At the r²SCAN level, Tb2O2S (space group I4/mmm) shows a heat of formation of -3.37 eV atom⁻¹. Experimentally, Tb2O2S (P-3m1) has a formation enthalpy of -1763 kJ/mol (powder, average of compiled experimental values).
According to rSCAN, AuSi4 (space group Ccce) has a heat of formation of 0.41 eV atom⁻¹.
According to RPA@r2SCAN, PdAgSn<sub>4</sub> (space group P4/mmm, tetragonal) has a heat of formation of -0.12 eV atom⁻¹.
According to MS-PBEl, BaCa3Se4 (space group Cmmm) has a heat of formation of -2.06 eV atom⁻¹.
According to PBEsol, Au<sub>3</sub>AgIn<sub>5</sub> (space group I-4m2, tetragonal) has a heat of formation of -0.19 eV atom⁻¹.
At the RPA@r2SCAN level, CdTeSe<sub>2</sub> (space group C2/m, monoclinic) (remark: doubtful: it includes the strain energy of another functional's geometry) shows a heat of formation of -0.26 eV atom⁻¹.
According to vdW-DF-C09, Mg<sub>4</sub>LaAl<sub>3</sub> (space group P4/mmm, tetragonal) has a heat of formation of -0.10 eV atom⁻¹.
According to rVV10, C<sub>16</sub>H<sub>12</sub>N<sub>8</sub>O<sub>2</sub> (space group P-1, triclinic) has a heat of formation of -0.06 eV atom⁻¹.